HSE06 predicts that neutral V_Te (site 1 of 2) in rhombohedral Ge4 S1 Se1 Te2 in R3m (periodic cell with 32 atoms) has a calculated maximum gap around the Fermi energy of 0.651 eV and a calculated electronic gap between occupied and empty levels of 0.651 eV. HSE06 gives Cs_Rb (site 3 of 3) in monoclinic Rb3KZn2Ge2 (rubidium potassium zinc germanide) in Pm (sublattice concentration 1/12) a calculated maximum gap around the Fermi energy of 0.842 eV and a calculated electronic gap between occupied and empty levels of 0.842 eV. HSE06 gives In_Cd (site 4 of 4) in trigonal Cd2HgTe3 (cadmium mercury telluride) in P3m1 (sublattice concentration 1/12) a calculated maximum gap around the Fermi energy of 0.479 eV and a calculated electronic gap between occupied and empty levels of 0.000 eV. r²SCAN gives Br substituting for I in Rb3OI in Pm-3m (1 in 7) a calculated maximum gap around the Fermi energy of 0.978 eV and a calculated electronic gap between occupied and empty levels of 0.978 eV. HSE06 predicts that orthorhombic MgCrGaS4 (magnesium chromium gallium sulfide) in Imma has a calculated maximum gap around the Fermi energy of 1.944 eV, a calculated electronic gap between occupied and empty levels of 1.944 eV and a maximum spin magnetic moment on a single atom of 2.973 μ_B. HISS predicts that a neutral Se interstitial in Rb2PdSe2 in Immm (35-atom cell) has a calculated maximum gap around the Fermi energy of 2.254 eV and a calculated electronic gap between occupied and empty levels of 2.254 eV. revPBE0+SOC predicts that Ba substituting for Sr (site 1 of 2) in Sr2Bi2O7 in Imma (1 in 8) has a calculated maximum gap around the Fermi energy of 2.390 eV and a calculated electronic gap between occupied and empty levels of 2.390 eV. DD-RSH-CAM gives a neutral Se vacancy (next to 2 As) in BaAs2Te2Se6 in P-1 (33-atom cell) (remark: doubtful) a calculated maximum gap around the Fermi energy of 0.661 eV and a calculated electronic gap between occupied and empty levels of 0.661 eV. rev-vdW-DF2 predicts that Sn_Zr in monoclinic Ge2 O6 Zr1 in C2/c (sublattice concentration 1/4) has a calculated maximum gap around the Fermi energy of 3.498 eV and a calculated electronic gap between occupied and empty levels of 3.498 eV. SCAN0 gives Fe_V in zircon-type LuVO4 in I41/amd (sublattice concentration 1/6) a calculated maximum gap around the Fermi energy of 3.261 eV, a calculated electronic gap between occupied and empty levels of 3.261 eV, a M_tot per cell of 3 μ_B and a maximum spin magnetic moment on a single atom of 2.469 μ_B. Experimentally, undoped LuVO4 (I41/amd) has a band gap of 3.87 eV (luminescence excitation spectra). HSE06 gives neutral V_Ga (site 4 of 7) in monoclinic As6 Ga7 P1 in Cm (periodic cell with 42 atoms) a calculated maximum gap around the Fermi energy of 1.276 eV and a calculated electronic gap between occupied and empty levels of 0.000 eV. DD-r2SCANH predicts that orthorhombic Cs2AuSb (cesium gold antimonide) in Cmcm has a calculated maximum gap around the Fermi energy of 1.983 eV and a calculated electronic gap between occupied and empty levels of 1.983 eV. DD-r2SCANH gives Ir substituting for Ti in TiS3 in P21/m (1 in 8) a calculated maximum gap around the Fermi energy of 0.639 eV, a calculated electronic gap between occupied and empty levels of 0.480 eV, a M_tot per cell of 1 μ_B and a maximum spin magnetic moment on a single atom of 0.312 μ_B. Measurements on undoped TiS3 (P21/m) find a band gap of 1.0 eV. HSEsol predicts that S_Te (3-fold site) in rhombohedral Bi2 Ge1 Te4 in R-3m (sublattice concentration 1/16) has a calculated maximum gap around the Fermi energy of 1.034 eV and a calculated electronic gap between occupied and empty levels of 1.034 eV. Experiment gives undoped Bi2 Ge1 Te4 (R-3m) a band gap of 0.2 eV (0 K). AM05 gives Ge substituting for Al (site 3 of 3) in GaAl5P6 in P-4m2 (1 in 20) a calculated maximum gap around the Fermi energy of 1.257 eV and a calculated electronic gap between occupied and empty levels of 0.000 eV. HSE06 gives rhombohedral Zn2Cr3AlSe8 (zinc chromium aluminum selenide) in R-3m a calculated maximum gap around the Fermi energy of 1.390 eV, a calculated electronic gap between occupied and empty levels of 1.390 eV and a maximum spin magnetic moment on a single atom of 3.122 μ_B. r²SCAN gives C_N (next to 1 Al and 3 Ga) in trigonal Al1 Ga5 N4 P2 in P3 (sublattice concentration 1/12) a calculated maximum gap around the Fermi energy of 1.079 eV and a calculated electronic gap between occupied and empty levels of 0.000 eV. HSE06 gives As_Si in wurtz-stannite MgCu2SiS4 (sublattice concentration 1/4) a calculated maximum gap around the Fermi energy of 1.403 eV, a calculated electronic gap between occupied and empty levels of 0.688 eV, a M_tot per cell of 1 μ_B and a maximum spin magnetic moment on a single atom of 0.143 μ_B. In the lab, undoped MgCu2SiS4 (Pmn21) shows an optical gap of 3.2 eV (at an unstated temperature, by diffuse reflectance). r2SCAN0 gives Ca4TiN4 in P-1 a calculated maximum gap around the Fermi energy of 3.428 eV and a calculated electronic gap between occupied and empty levels of 3.428 eV. HSE06 gives Ba substituting for Sr in SrIn2SnO6 in R3 (1 in 4) a calculated maximum gap around the Fermi energy of 2.839 eV and a calculated electronic gap between occupied and empty levels of 2.839 eV. HSE06 gives YAB (YAl3B4O12) in R32 a calculated maximum gap around the Fermi energy of 7.378 eV and a calculated electronic gap between occupied and empty levels of 7.378 eV. When it is measured, the optical gap is 7.29 eV (vacuum-ultraviolet transmission cutoff). HSE06 gives Mg_Al (next to 4 P) in rhombohedral Al3 In1 P3 Sb1 in R3m (sublattice concentration 1/12) (remark: doubtful) a calculated maximum gap around the Fermi energy of 1.113 eV, a M_tot per cell of 0.000 μ_B and a maximum spin magnetic moment on a single atom of 0.000 μ_B. PBEsol predicts that Pb_Bi in rhombohedral CsBiSe2 (cesium bismuth selenide) in R-3m (sublattice concentration 1/7) has a calculated maximum gap around the Fermi energy of 0.771 eV and a calculated electronic gap between occupied and empty levels of 0.045 eV. r²SCAN predicts that In5P3S3 in Pm has a calculated maximum gap around the Fermi energy of 1.143 eV and a calculated electronic gap between occupied and empty levels of 1.143 eV. PBEsol gives La_Bi in cubic Cs2LiBiCl6 (cesium lithium bismuth chloride) in Fm-3m (sublattice concentration 1/4) a calculated maximum gap around the Fermi energy of 3.513 eV and a calculated electronic gap between occupied and empty levels of 3.513 eV. PBEsol predicts that Cu_Zn in orthorhombic Cd3 S1 Se3 Zn1 in Amm2 (sublattice concentration 1/4) has a calculated maximum gap around the Fermi energy of 0.557 eV and a calculated electronic gap between occupied and empty levels of 0.000 eV. r²SCAN predicts that Zn_Ga (site 4 of 5) in monoclinic As2 Ga5 In1 P4 in Cm (sublattice concentration 1/15) has a calculated maximum gap around the Fermi energy of 1.306 eV and a calculated electronic gap between occupied and empty levels of 0.000 eV. HSE06 predicts that Cl_Te (site 2 of 4) in triclinic Cd3 S1 Te2 in P1 (sublattice concentration 1/8) has a calculated maximum gap around the Fermi energy of 1.118 eV and a calculated electronic gap between occupied and empty levels of 0.000 eV. HSE06 predicts that Te_Zn (site 1 of 2) in orthorhombic Zn3V2O8 (zinc vanadium oxide) in Cmce (sublattice concentration 1/6) (remark: doubtful) has a calculated maximum gap around the Fermi energy of 1.408 eV. Experiment gives undoped Zn3V2O8 (Cmce) a band gap of 2.96 eV (powder, UV-vis absorption edge with integrating sphere). LDA predicts that P substituting for Si (site 2 of 13) in GeSi13 in R3m (2.56% P) has a calculated maximum gap around the Fermi energy of 0.253 eV and a calculated electronic gap between occupied and empty levels of 0.000 eV. HSE06 gives Li_Zn (site 4 of 4) in trigonal Mg4 S7 Se1 Zn4 in P3m1 (sublattice concentration 1/12) a calculated maximum gap around the Fermi energy of 3.419 eV and a calculated electronic gap between occupied and empty levels of 0.000 eV. HSE06 gives neutral As_Al (next to 2 As and 2 Sb) in monoclinic Al4 As3 In1 Sb2 in Cm (periodic cell with 30 atoms) a calculated maximum gap around the Fermi energy of 0.920 eV and a calculated electronic gap between occupied and empty levels of 0.920 eV.